Computed values

CoPtFeMn (Pmmm) by GGA-PBEsol => DOS within ~0.4 eV of EF 1.156 states/eV per atom, maximum local spin moment 2.706 μB
SnSi4C5 (R3m), biaxial ε∥ = -1.2%, (10-10) plane by LDA => volume 11.0 A^3/atom
rock-salt PbTe (Fm-3m), -2.4% uniaxial strain along [001] by GW (G0W0 from PBE) => calculated energy band gap 0.96 eV; vs observed: unstrained PbTe (rock salt, Fm-3m): band gap = 0.31 eV (300 K)
NbTiSr2O6 (P4/mmm), [110] axis strained uniaxially by +1.6% by LAK => calculated energy band gap 0.00 eV
BiZrCaKO6 (F-43m) by WC => calculated energy band gap 1.63 eV
Cu2MgO4 (I4_1/a) by GGA-PBE => a-axis length 5.448 angstrom, c-axis length 9.434 angstrom, density ρ 5.109 g/cm^3, avg. NN distance rNN 1.899 angstrom, closest interatomic contact involving copper 1.849 angstrom
elemental phosphorus (Cmce) by LDA => volume 17.5 A^3/atom; vs observed: volume = 19.03 Å³/atom (293 K, diffraction)
mitrofanovite Pt3Te4, under biaxial strain of +3% in the (0001) plane, other dimensions fixed by r2SCAN+rVV10 => DOS within ~0.2 eV of EF 0.334 states/eV per atom, strain energy 28.07 meV atom⁻¹, avg. in-plane stress (+ = tension) 6.003 GPa
TaWTe4 (P-6m2) by PET-OMAD-S (machine-learned potential) (remark: doubtful: it includes the strain energy of another functional's geometry) => formation energy -0.19 eV/atom
ZnGeO2 (P4/nmm), on the lattice of SnGeO2 by rev-vdW-DF2 => electron effective mass m* 0.52 m_e
NiCu3Al4 (Pmmm), +3.6% uniaxial strain along [100] by PW91 (remark: doubtful: the k-mesh, or the interpolation on it, may be too coarse) => DOS within ~0.2 eV of EF 0.216 states/eV per atom
HfPdO3 (R-3), +3% strain along the [0001] axis, no transverse cell relaxation by r²SCAN => DOS within ~0.2 eV of EF 1.081 states/eV per atom, strain energy 6.700 meV atom⁻¹, uniaxial stress (tension positive) 5.607 GPa